DFT results

| Compound | Space group | Theory | Result | expt. |
|---|---|---|---|---|
| ZnBeS2 | I-42d | AFQMC on cohesion (against r²SCAN) | cohesive energy correction ΔE_coh from AFQMC 0.00 eV/atom | - |
| CdScInS4 | Imma | r2SCAN | net magnetic moment μ 0.0 Bohr magnetons per atom | - |
| CaPt(CN)2 | Imma | PBE | theoretical energy gap 0.2 eV | - |
| Cr2TeSeBr | Pnma | a learned potential, which relaxed it where DFT didn't | volume after relaxation with a machine-learning potential only 23.31 Å3/atom; formation energy of the structure optimised solely with a machine-learnt potential -0.583 eV/atom; energy above the convex hull after relaxation with a machine-learned potential alone 66 meV/atom | - |
| NaV3(BO3)2(CO3)2 | P-1 | r2SCAN | mass per unit volume 3.63 g cm⁻³; cohesive energy (E_coh) 6.08 eV/atom | - |
| LiGaAsCl7 | P6_3mc | HSE06 | theoretical energy gap 5.0 eV | - |
| Rb2Co2O5 | Cccm | r2SCAN | mass per unit volume 3.40 g cm⁻³; decomposition energy ΔEd (compound minus competing phases) 104 meV/atom; cohesive energy (E_coh) 4.11 eV/atom | - |
| vacancy-ordered double perovskite rubidium hexabromotellurate | Fm-3m | HSE06 | theoretical energy gap 2.4 eV | optical gap = 2.07 eV (powder, UV-visible absorption edge) |
| TiIrP | P-62m | r2SCAN | E_f -1.1 eV/atom | - |
| Ti3PbH3 | Pm-3n | r2SCAN | mass per unit volume 7.41 g cm⁻³; decomposition energy ΔEd (compound minus competing phases) -16 meV/atom; cohesive energy (E_coh) 3.83 eV/atom; N(EF) 0.60 per eV per atom | - |
| CeCo2Si2 | I4/mmm | r2SCAN | net magnetic moment μ 0.1 Bohr magnetons per atom | - |
| MnPdF3 | P4/mmm | r²SCAN+U | largest atom-resolved magnetic moment 4.00 μB; spontaneous magnetization 0.00 T; magnitude of the spin polarisation P at the Fermi energy 0.0 %; energy of the lowest non-ferromagnetic order relative to the ferromagnetic state -7 meV per magnetic atom | - |